an estimate of Ce³⁺'s light (PBEsol ΔSCF and a learned potential's force constants, scaled to measurement) run on orthorhombic strontium thioaluminate (SrAl2S4) (Cccm, #66) finished: estimated photon energy of 5d → 4f emission from trivalent cerium = 3.11 eV
r2SCAN+rVV10 run on Cd2Pb2As3P (C2), (31-1) surface finished: surface energy = 0.51 J/m2
r2SCAN+rVV10 run on monoclinic AuB26N27 (Cm, #8) finished: maximum atomic magnetic moment μ_max = 0.29 μ_B, magnetisation μ0M = 0.00 T, energy by which FM order is favored over the best competing order = -57 meV per magnetic atom
r2SCAN run on Chevrel phase InMo6Se8 (R-3, #148) finished: volumetric mass density = 6.74 g/cm3, ΔE vs. competing phases = 32 meV per atom, cohesion energy = 4.34 eV/atom, total DOS at the Fermi energy = 0.63 per eV per atom
HSE06 run on trigonal SrGeTeO6 (P312, #149) finished: computed E_gap = 5.13 eV
r2SCAN run on monoclinic Nd4Mg3Co2 (P2/m, #10) finished: bulk modulus B = 41 GPa
a search for surface states (r2SCAN) run on monoclinic Ag2CdGeTe2S2 (C2, #5) (remark: a narrow gap among heavy atoms, without spin-orbit coupling) finished: surface band gap (semilocal DFT) = 0.54 eV
r2SCAN run on rhombohedral CdAlSbTe (R3m, #160), (11-20)-oriented surface (remark: on (11−20), C next to Al, H to Al and Sb) finished: kinetic barrier to dissociation of surface-bound CH4 with the r2SCAN meta-GGA = 1.56 eV, DFT-r2SCAN reaction barrier for CH4 dissociation starting from the free molecule and clean surface = 1.468 eV, CH4 dissociated-state energy with the fragments next to each other (r2SCAN meta-GGA) = 0.44 eV, ETS for CH4 dissociation in r2SCAN = 1.47 eV